First-principles data

KBe2BO3F2 (R-3c), +6.75% shear strain between [11-20] and [0001]
functional: PBEsol
computed minimum direct energy gap: 6.121 eV
observed: unstrained KBe2BO3F2 (R32): optical gap 8.43 eV (UV absorption edge)